Calculated properties

Compound & Symmetry & Case & experimental value & Method & Result \\
\hline
CdZnSSe & Pmm2 & - & - & PBE & lattice constant a 4.072 Å; lattice constant b 4.122 Å; lattice constant c 5.881 Å \\
In$_3$Al$_2$As$_4$Sb & P1, no. 1 & substitutional Pb on the In site (Pb$_\text{In}$) (site 1 of 3), 1 of 9 replaced & - & r2SCAN & lattice constant a 4.276 Å; lattice constant b 6.065 Å; lattice constant c 11.35 Å; mean distance from the doped site to its 4 nearest neighbours 2.787 Å; change in volume per atom 1.697 % \\
Fe$_3$InC & Pm$\bar{3}$m, no. 221 & - & - & PBEsol & lattice constant a 3.814 Å \\
SnSi$_3$ & P3m1, no. 156 & - & - & r2SCAN & lattice constant a 4.025 Å; lattice constant c 6.687 Å; density 3.592 g/cm³; mean distance to the nearest neighbour 2.421 Å; shortest distance between two atoms other than H 2.362 Å \\
TiVSi$_2$ & Pmmm, no. 47 & substitutional W on the vanadium site (W$_\text{V}$), doped with 12.5% tungsten & - & r2SCAN & lattice constant a 3.436 Å; lattice constant b 3.754 Å; lattice constant c 4.239 Å; mean distance from the doped site to its 12 nearest neighbours 2.734 Å; change in volume per atom 0.814 % \\
gallium(III) phosphide & P3m1, no. 156 & substitutional Pb on the Ga site (Pb$_\text{Ga}$), 1 of 18 replaced & - & PBE & lattice constant a 3.918 Å; lattice constant c 6.438 Å; mean distance from the doped site to its 4 nearest neighbours 2.670 Å; change in volume per atom 2.554 % \\
TaNbCo$_4$ & F$\bar{4}$3m, no. 216 & - & - & PBEsol & lattice constant a 6.638 Å \\
IrMn & P4/mmm & - & a = 2.726, c = 3.643 Å (diffraction) & LDA & lattice constant a 2.596 Å; lattice constant c 3.584 Å; density 16.98 g/cm³; mean distance to the nearest neighbour 2.566 Å; shortest distance between two atoms 2.566 Å \\